compound & symmetry & case & method & remark & result & observed \\
\hline
Co₂HfSi₄TiZr₂ & C222 & - & HSE06 & - & DOS near E_F (about ±0.4 eV) 0.401 states/eV per atom; spin polarization around the Fermi energy 27.57 %; maximum atom-resolved spin moment 1.869 μB; excess enthalpy over a mechanical mixture of I-4m2 HfZrCoSi₂ and I-4m2 TiZrCoSi₂ 8.012 meV per atom & - \\
Ag₄Au₃(010) surface & Immm & 10.2 Å thick film & r²SCAN & - & work function Φ 4.50 eV & - \\
thortveitite-type Sc2Ge2O7 & C2/m & (110) surface, 5.1 Å film & PBEsol & - & CBM depth below vacuum 3.39 eV & - \\
Al₂CuNi₃ & P4/mmm & neutral Ni vacancy (VNi) (next to 8 Al and 6 Ni), calculated in a cell of 24 atoms & SCAN+rVV10 & doubtful: the average over energy may be far from the value at the Fermi level itself, and can even change the other way & DOS near E_F (about ±0.4 eV) 0.439 states/eV per atom & - \\
S₃TiV(100) surface & P2₁/m & 11.4 Å thick film & PBEsol & - & work function Φ 4.77 eV & - \\
BaPt & P6₃/mmc & - & r²SCAN & doubtful & lattice parameter along the a axis 5.073 Å & a = 5.057, c = 5.42 Å (293 K, diffraction) \\
AgCa₂In(110) surface & Pmma & 9.1 Å thick film & HSE06 & - & theoretical band gap E_g 0.00 eV & - \\
Hf2TiCu4Si4 & C2/m & neutral Cu vacancy, 33-atom cell, from the pure elements & PBEsol & - & defect formation energy 0.69 eV & - \\
InGa2As2Sb & Imm2 & (100) surface, 4.2 Å film & HSE06 & - & CBM depth below vacuum 3.44 eV & - \\
Mg₃O₆Sn₂Zn & Pm & N-on-O substitution (NO) (next to 1 Mg and 3 Sn), 1 out of 24 & SevenNet-l3i5+D3(BJ) (machine-learned potential) & - & ΔE_sub 3.32 eV & - \\
CdHg₂MgS₄ & I-42m & - & PBEsol & doubtful & average ε_∞ 7.461; isotropically averaged refractive index n(λ → ∞) 2.732 & - \\
Ta3WMo2 & Cmmm & (100) surface, 9.2 Å film & r²SCAN & - & mean NN distance 2.722 Å; separation of the film's two opposite outermost atomic planes 6.987 Å; minimum atomic pair distance r_min 2.668 Å & - \\
Ba₆Ni₅O₁₅ & R32 & - & HSE06 & - & theoretical largest E_g near the Fermi energy 2.415 eV; theoretical electronic gap between occupied and empty levels 2.415 eV; maximum atom-resolved spin moment 1.699 μB & - \\
Sc2Te3 & R-3 & - & HISS & - & theoretical band gap E_g 1.28 eV & - \\
Ge₇Si₆Sn & Cm & neutral Ge vacancy (VGe) (site 4 of 7), calculated in a cell of 42 atoms & r²SCAN & - & theoretical electronic gap between occupied and empty levels 0.000 eV & - \\
Co₄Ni₃Pd(010) surface & C2/m & 6.3 Å thick film & EAM (force field) & - & surface energy γ 2.05 J/m^2 & - \\
AgMgSr₂(110) surface & P4/mmm & 8.3 Å thick film & PBEsol & - & surface energy γ 0.53 J/m^2 & - \\
Cu8Pt3 & C2/m & - & PET-OMat-S (machine-learned potential) & - & ΔE_f -0.13 eV/atom & - \\
AgGeYb & P-62m & - & TM & - & ΔE_f -0.58 eV/atom & - \\
As₂Sr₃(010) surface & Immm & 8.9 Å thick film & r2SCAN+rVV10 & - & CBM depth below vacuum 2.91 eV & - \\
Ge₉Si₇ & R3m & neutral Ge vacancy (VGe) (site 5 of 9), Ge-rich case, periodic cell with 48 atoms & PBEsol & doubtful & defect formation energy 2.11 eV & - \\
YRh4Ge2 & P42/mnm & Pt substituting for Rh, 1 in 16 & TM & - & DOS near E_F (about ±0.4 eV) 0.655 states/eV per atom & - \\
Al₂As₃Ga(100) surface & Pmn2₁ & 8.0 Å thick film & r2SCAN+SOC & doubtful: it includes the strain energy of another functional's geometry & surface energy γ 0.80 J/m^2 & - \\
LaLu5N6 & C2/m & - & PBEsol & - & DOS near E_F (about ±0.4 eV) 0.080 states/eV per atom; polycrystalline shear modulus in the Voigt-Reuss-Hill approximation 126.6 GPa; VRH Young's modulus 304.6 GPa; highest Γ-point phonon frequency of the simulation cell 578.2 1/cm; ν_H 0.203; longitudinal sound speed in the polycrystalline material 5.569 km/s & - \\
GeO₄Si & I-4 & Ga-on-Ge substitution (GaGe), 1 out of 5 & r²SCAN & - & net μ_spin per cell 1 μB; maximum atom-resolved spin moment 0.151 μB & - \\
BaInRh₂(10-10) surface & R-3m & 6.7 Å thick film & HSE06 & - & work function Φ 3.06 eV & - \\
Fe4SiGe3 & R3 & - & PBEsol & - & volume 11.8 Å^3/atom & - \\
InSe₃Y & P3m1 & 2D form, 1-layer & rSCAN & doubtful: it includes the strain energy of another functional's geometry & ΔE_f -1.39 eV/atom & - \\
C₂Nb₄SiSn & P-6m2 & neutral Nb-on-Si antisite (NbSi), pure-element reservoirs, 32-atom supercell & HSE06 & doubtful: it includes the strain energy of another functional's geometry & defect formation energy 2.95 eV & - \\
BeS₃Te₂Zn₄ & R3m & - & LDA & doubtful: it includes the strain energy of another functional's geometry & ΔE_f -0.58 eV/atom & - \\
AsGaIn₅Sb₅ & P3m1 & Se-on-As substitution (SeAs), 1 out of 4 & r²SCAN & - & lattice parameter along the a axis 4.549 Å; c lattice constant 22.31 Å; mean dopant-site bond length (CN = 4) 2.837 Å; lattice volume change on a per-atom basis 0.779 % & - \\
CuGa₂LaPt₄ & R-3m & - & HSE06 & - & DOS near E_F (about ±0.4 eV) 0.333 states/eV per atom & - \\